{"compound": "tetragonal YRh2NiB", "space_group": "P4/mmm", "method": "HISS", "second-order elastic constant C33 [GPa]": 325.7, "second-order elastic constant C44 [GPa]": 69.93, "Poisson's ratio (Hill)": 0.299, "longitudinal sound velocity vl (polycrystalline) [km/s]": 5.980, "transverse wave speed cT in a polycrystalline solid [km/s]": 3.202, "Debye temperature from elastic constants [K]": 445.8}
{"compound": "trigonal BaCaCu2Zn2", "space_group": "P-3m1", "method": "GGA-PBEsol", "second-order elastic constant C33 [GPa]": 38.81, "second-order elastic constant C44 [GPa]": 12.07, "Poisson's ratio (Hill)": 0.391, "longitudinal sound velocity vl (polycrystalline) [km/s]": 3.214, "transverse wave speed cT in a polycrystalline solid [km/s]": 1.362, "Debye temperature from elastic constants [K]": 163.2}
{"compound": "rhombohedral Na2HfSO6", "space_group": "R-3", "method": "HISS+SOC", "second-order elastic constant C33 [GPa]": 341.9, "second-order elastic constant C44 [GPa]": 99.24, "Poisson's ratio (Hill)": 0.269, "longitudinal sound velocity vl (polycrystalline) [km/s]": 7.553, "transverse wave speed cT in a polycrystalline solid [km/s]": 4.246, "Debye temperature from elastic constants [K]": 656.1}
{"compound": "hR24-WB3", "space_group": "R-3m", "method": "GGA-PBEsol", "second-order elastic constant C33 [GPa]": 476.4, "second-order elastic constant C44 [GPa]": 279.1, "Poisson's ratio (Hill)": 0.176, "longitudinal sound velocity vl (polycrystalline) [km/s]": 7.986, "transverse wave speed cT in a polycrystalline solid [km/s]": 5.007, "Debye temperature from elastic constants [K]": 787.2}
{"compound": "In5Al2As5P2", "space_group": "R3m", "method": "GGA-PBEsol", "second-order elastic constant C33 [GPa]": 119.8, "second-order elastic constant C44 [GPa]": 27.02, "Poisson's ratio (Hill)": 0.288, "hardness (Vickers, empirical estimate) [GPa]": 4.675, "longitudinal sound velocity vl (polycrystalline) [km/s]": 4.608, "transverse wave speed cT in a polycrystalline solid [km/s]": 2.514}
{"compound": "tetragonal TiVN", "space_group": "P4/nmm", "method": "GGA-PBEsol", "second-order elastic constant C33 [GPa]": 448.9, "second-order elastic constant C44 [GPa]": 129.9, "unscreened plasma energy averaged over polarisation directions [eV]": 4.830, "ħω_p,ab [eV]": 5.292, "ħω_p,c [eV]": 3.741, "mean ρ0 × λ over crystal directions [10⁻¹⁶ Ω m²]": 11.11}
{"compound": "tetragonal MgRh2NiC", "space_group": "P4/mmm", "method": "HISS", "second-order elastic constant C33 [GPa]": 353.2, "second-order elastic constant C44 [GPa]": 84.72, "Poisson's ratio (Hill)": 0.294, "longitudinal sound velocity vl (polycrystalline) [km/s]": 6.657, "transverse wave speed cT in a polycrystalline solid [km/s]": 3.593, "Debye temperature from elastic constants [K]": 521.4}
{"compound": "trigonal TiIrAl3", "space_group": "P3m1", "method": "GGA-PBEsol", "second-order elastic constant C33 [GPa]": 262.0, "second-order elastic constant C44 [GPa]": 56.15, "unscreened plasma energy averaged over polarisation directions [eV]": 3.392, "ħω_p,ab [eV]": 2.850, "ħω_p,c [eV]": 4.274, "mean ρ0 × λ over crystal directions [10⁻¹⁶ Ω m²]": 16.37}
{"compound": "trigonal NbVInC", "space_group": "P-3m1", "method": "GGA-PBEsol", "second-order elastic constant C33 [GPa]": 275.0, "second-order elastic constant C44 [GPa]": 109.5, "Poisson's ratio (Hill)": 0.240, "longitudinal sound velocity vl (polycrystalline) [km/s]": 6.116, "transverse wave speed cT in a polycrystalline solid [km/s]": 3.578, "Debye temperature from elastic constants [K]": 486.3}
{"compound": "rhombohedral InGa2Te2", "space_group": "R3m", "method": "GGA-PBEsol", "second-order elastic constant C33 [GPa]": 67.73, "second-order elastic constant C44 [GPa]": 32.63, "Poisson's ratio (Hill)": 0.261, "longitudinal sound velocity vl (polycrystalline) [km/s]": 3.364, "transverse wave speed cT in a polycrystalline solid [km/s]": 1.913, "Debye temperature from elastic constants [K]": 214.4}
{"compound": "tetragonal Sr2ZnTe2F2", "space_group": "P-4m2", "method": "DFT-LDA", "second-order elastic constant C33 [GPa]": 66.73, "second-order elastic constant C44 [GPa]": 34.07, "Poisson's ratio (Hill)": 0.279, "longitudinal sound velocity vl (polycrystalline) [km/s]": 4.105, "transverse wave speed cT in a polycrystalline solid [km/s]": 2.271, "Debye temperature from elastic constants [K]": 266.3}
{"compound": "trigonal In5GaP4Bi2", "space_group": "P3m1", "method": "GGA-PBEsol", "second-order elastic constant C33 [GPa]": 94.30, "second-order elastic constant C44 [GPa]": 14.75, "Poisson's ratio (Hill)": 0.339, "longitudinal sound velocity vl (polycrystalline) [km/s]": 3.654, "transverse wave speed cT in a polycrystalline solid [km/s]": 1.804, "Debye temperature from elastic constants [K]": 198.1}
{"compound": "trigonal WTaAl10", "space_group": "P312", "method": "GGA-PBEsol", "second-order elastic constant C33 [GPa]": 267.4, "second-order elastic constant C44 [GPa]": 99.78, "Poisson's ratio (Hill)": 0.200, "longitudinal sound velocity vl (polycrystalline) [km/s]": 6.648, "transverse wave speed cT in a polycrystalline solid [km/s]": 4.072, "Debye temperature from elastic constants [K]": 536.4}
{"compound": "trigonal KMgBiCl6", "space_group": "P312", "method": "GGA-PBEsol", "second-order elastic constant C33 [GPa]": 13.37, "second-order elastic constant C44 [GPa]": 6.67, "Poisson's ratio (Hill)": 0.316, "longitudinal sound velocity vl (polycrystalline) [km/s]": 2.837, "transverse wave speed cT in a polycrystalline solid [km/s]": 1.473, "Debye temperature from elastic constants [K]": 158.0}
{"compound": "tetragonal LaZrBi", "space_group": "P4/nmm", "method": "GGA-PBEsol", "second-order elastic constant C33 [GPa]": 125.8, "second-order elastic constant C44 [GPa]": 25.12, "Poisson's ratio (Hill)": 0.335, "longitudinal sound velocity vl (polycrystalline) [km/s]": 3.588, "transverse wave speed cT in a polycrystalline solid [km/s]": 1.788, "Debye temperature from elastic constants [K]": 195.9}
{"compound": "Ru2CoAl4", "space_group": "R-3m", "method": "GGA-PBEsol", "second-order elastic constant C33 [GPa]": 275.6, "second-order elastic constant C44 [GPa]": 51.18, "Poisson's ratio (Hill)": 0.327, "longitudinal sound velocity vl (polycrystalline) [km/s]": 6.389, "transverse wave speed cT in a polycrystalline solid [km/s]": 3.241, "Debye temperature from elastic constants [K]": 448.3}
{"compound": "hexagonal NbPdSi", "space_group": "P63/mmc", "method": "HSE", "second-order elastic constant C33 [GPa]": 278.6, "second-order elastic constant C44 [GPa]": 67.13, "Poisson's ratio (Hill)": 0.346, "longitudinal sound velocity vl (polycrystalline) [km/s]": 6.017, "transverse wave speed cT in a polycrystalline solid [km/s]": 2.920, "Debye temperature from elastic constants [K]": 395.5}
{"compound": "rhombohedral strontium stannate", "space_group": "R-3", "method": "GGA-PBEsol", "second-order elastic constant C33 [GPa]": 155.0, "second-order elastic constant C44 [GPa]": 46.80, "Poisson's ratio (Hill)": 0.325, "longitudinal sound velocity vl (polycrystalline) [km/s]": 5.614, "transverse wave speed cT in a polycrystalline solid [km/s]": 2.861, "Debye temperature from elastic constants [K]": 389.6}
{"compound": "tetragonal NiAuSn4", "space_group": "P4/mmm", "method": "GGA-PBEsol", "second-order elastic constant C33 [GPa]": 123.5, "second-order elastic constant C44 [GPa]": 5.43, "unscreened plasma energy averaged over polarisation directions [eV]": 6.621, "ħω_p,ab [eV]": 6.629, "ħω_p,c [eV]": 6.605, "mean ρ0 × λ over crystal directions [10⁻¹⁶ Ω m²]": 10.61}
{"compound": "hexagonal beryllium nitride", "method": "GGA-PBEsol", "second-order elastic constant C33 [GPa]": 441.6, "second-order elastic constant C44 [GPa]": 171.5, "Poisson's ratio (Hill)": 0.177, "longitudinal sound velocity vl (polycrystalline) [km/s]": 13.00, "transverse wave speed cT in a polycrystalline solid [km/s]": 8.147, "Debye temperature from elastic constants [K]": 1411}
{"compound": "alpha-cristobalite SiO2", "space_group": "P43212", "method": "GGA-PBEsol", "second-order elastic constant C33 [GPa]": 45.30, "second-order elastic constant C44 [GPa]": 71.07, "Poisson's ratio (Hill)": -0.227, "longitudinal sound velocity vl (polycrystalline) [km/s]": 5.491, "transverse wave speed cT in a polycrystalline solid [km/s]": 4.227, "Debye temperature from elastic constants [K]": 546.2, "measured": "C33 42.4 GPa (single crystal, Brillouin scattering), C44 67.2 GPa (single crystal, Brillouin scattering), Poisson's ratio -0.166 (α-cristobalite, 298 K, isotropic aggregate average from single-crystal elastic constants), Debye temperature 475 K (α-cristobalite, calorimetric, low-temperature limit, approximate); SiO2 (amorphous): longitudinal speed of sound 5968 m/s (293 K), transverse speed of sound 3.76 km/s"}
{"compound": "tetragonal RhNiSb", "space_group": "P4/nmm", "method": "GGA-PBEsol", "second-order elastic constant C33 [GPa]": 291.1, "second-order elastic constant C44 [GPa]": 35.45, "unscreened plasma energy averaged over polarisation directions [eV]": 3.247, "ħω_p,ab [eV]": 3.429, "ħω_p,c [eV]": 2.848, "mean ρ0 × λ over crystal directions [10⁻¹⁶ Ω m²]": 30.85}
{"compound": "hexagonal WHf3Se8", "space_group": "P-6m2", "method": "rVV10", "second-order elastic constant C33 [GPa]": 42.73, "second-order elastic constant C44 [GPa]": 5.84, "Poisson's ratio (Hill)": 0.304}
{"compound": "tetragonal LaCuBN", "space_group": "P4/nmm", "method": "GGA-PBEsol", "second-order elastic constant C33 [GPa]": 233.0, "second-order elastic constant C44 [GPa]": 75.39, "Poisson's ratio (Hill)": 0.295, "longitudinal sound velocity vl (polycrystalline) [km/s]": 5.779, "transverse wave speed cT in a polycrystalline solid [km/s]": 3.114, "Debye temperature from elastic constants [K]": 437.8}
{"compound": "tetragonal MgBePb2P4", "space_group": "I-4", "method": "GGA-PBEsol", "second-order elastic constant C33 [GPa]": 96.19, "second-order elastic constant C44 [GPa]": 39.64, "Poisson's ratio (Hill)": 0.289, "longitudinal sound velocity vl (polycrystalline) [km/s]": 4.435, "transverse wave speed cT in a polycrystalline solid [km/s]": 2.416, "Debye temperature from elastic constants [K]": 281.4}
{"compound": "tetragonal PtNiCu2", "space_group": "P4/mmm", "method": "GGA-PBEsol", "second-order elastic constant C33 [GPa]": 262.8, "second-order elastic constant C44 [GPa]": 103.1, "unscreened plasma energy averaged over polarisation directions [eV]": 5.979, "ħω_p,ab [eV]": 6.328, "ħω_p,c [eV]": 5.209, "mean ρ0 × λ over crystal directions [10⁻¹⁶ Ω m²]": 6.706}
{"compound": "hexagonal Ca2AgCuP2", "space_group": "P-6m2", "method": "HSE", "second-order elastic constant C33 [GPa]": 90.36, "second-order elastic constant C44 [GPa]": 36.51, "Poisson's ratio (Hill)": 0.242, "longitudinal sound velocity vl (polycrystalline) [km/s]": 5.404, "transverse wave speed cT in a polycrystalline solid [km/s]": 3.154, "Debye temperature from elastic constants [K]": 384.4}
{"compound": "trigonal HfWSe2Te2", "space_group": "P3m1", "method": "rVV10", "second-order elastic constant C33 [GPa]": 49.39, "second-order elastic constant C44 [GPa]": 9.11, "Poisson's ratio (Hill)": 0.333}
{"compound": "tetragonal CaRh2GaSi", "space_group": "I4mm", "method": "GGA-PBEsol", "second-order elastic constant C33 [GPa]": 166.3, "second-order elastic constant C44 [GPa]": 54.85, "Poisson's ratio (Hill)": 0.288, "longitudinal sound velocity vl (polycrystalline) [km/s]": 5.373, "transverse wave speed cT in a polycrystalline solid [km/s]": 2.934, "Debye temperature from elastic constants [K]": 378.4}
{"compound": "tetragonal La2YCd", "space_group": "P4/mmm", "method": "GGA-PBEsol", "second-order elastic constant C33 [GPa]": 65.98, "second-order elastic constant C44 [GPa]": 24.59, "unscreened plasma energy averaged over polarisation directions [eV]": 3.771, "ħω_p,ab [eV]": 3.590, "ħω_p,c [eV]": 4.107, "mean ρ0 × λ over crystal directions [10⁻¹⁶ Ω m²]": 13.30}
{"compound": "hexagonal TaWSe2Te2", "space_group": "P-6m2", "method": "optB88-vdW", "second-order elastic constant C33 [GPa]": 48.19, "second-order elastic constant C44 [GPa]": 10.85, "Poisson's ratio (Hill)": 0.286}
{"compound": "tetragonal BaCaSbF", "space_group": "P4/nmm", "method": "GGA-PBEsol", "second-order elastic constant C33 [GPa]": 42.99, "second-order elastic constant C44 [GPa]": 17.77, "Poisson's ratio (Hill)": 0.295, "longitudinal sound velocity vl (polycrystalline) [km/s]": 3.521, "transverse wave speed cT in a polycrystalline solid [km/s]": 1.897, "Debye temperature from elastic constants [K]": 206.4}